DFT results

| compound | space group | experiment | functional | phonon resistivity ρ$_{ph}$ perpendicular to c at T = 300 K [μΩ cm] | ρ$_{ph}$(300 K) along c [μΩ cm] | e-ph coupling constant | electronic mean free path at T = 300 K [nm] |
|---|---|---|---|---|---|---|---|
| kotulskite (PdTe) | P63/mmc | resistivity = 61.7 μΩ cm (NiAs-type hexagonal, single crystal, 300 K, four-probe resistivity), electron–phonon coupling constant = 0.7 (polycrystal, by McMillan's formula, McMillan formula from Tc and a Debye temperature of 200 K) | r2SCAN | 31.96 | 20.92 | 0.744 | 4.831 |